DFT results

Ba2MnO6Te (Fm-3m), (001) plane strained biaxially by +0.75% by r2SCAN meta-GGA (remark: not the ground state) → volume 14.0 Å³/atom; vs measured: unstrained Ba2MnO6Te (Fm-3m): volume = 13.84 Å³/atom (100 K, diffraction)
Au2PtZn (P4/mmm), using the NiAu2Zn cell parameters by r2SCAN meta-GGA → calculated band gap 0.00 eV
Au2CdZr3 (P4/mmm), using the Zr3Au2In cell parameters by DFT (PBEsol) → density of states within about 0.2 eV of the Fermi level 1.110 states/eV per atom, Drude plasma energy (mean over directions) 5.923 eV, Drude plasma energy (in the basal plane) 6.336 eV, Drude plasma energy (along c) 4.994 eV, resistivity times mean free path, ρλ (mean over directions) 7.391 10⁻¹⁶ Ω m², resistivity times mean free path, ρλ (in the basal plane) 6.307 10⁻¹⁶ Ω m²
Pt2RuZn (I-4m2) by DFT (PBEsol) → volume 14.1 Å³/atom
MnTe4Ti (P-3m1), at p = 1 GPa by rev-vdW-DF2 → net moment 0.45 μB/atom
MgSc2Zr (P4mm) by r2SCAN meta-GGA → resistivity from phonons at 300 K (in the basal plane) 41.62 μΩ cm, resistivity from phonons at 300 K (along c) 118.1 μΩ cm, electron-phonon coupling constant λ 0.298, electrons' mean free path at 300 K 4.101 nm
Ni3O2Se4 (R3) by rVV10 → bulk modulus 79 GPa
NaLiSe (R-3m) by MACE-MPA-0 (machine-learned potential) → elastic constant C11 63.33 GPa, elastic constant C12 16.43 GPa, elastic constant C13 6.36 GPa, elastic constant C33 50.88 GPa, elastic constant C44 -1.63 GPa
AlFe2Mn4Pb (I4/mmm) by HSE06 hybrid DFT (remark: doubtful) → bulk modulus 74 GPa
B2NP (P-4m2), at p = 4 GPa by optB86b-vdW → volume 8.6 Å³/atom
CaCs2F2H2 (I4/mmm) by r2SCAN meta-GGA → mean electron mass 0.62 m_e
NaBiTi2O6 (C2/m) by DD-PBE0 → calculated band gap 4.73 eV; vs measured: Na0.5Bi0.5TiO3 (alloy, R3c): optical gap = 3.03 eV (ceramic, direct-gap Tauc extrapolation, UV-visible Tauc plot)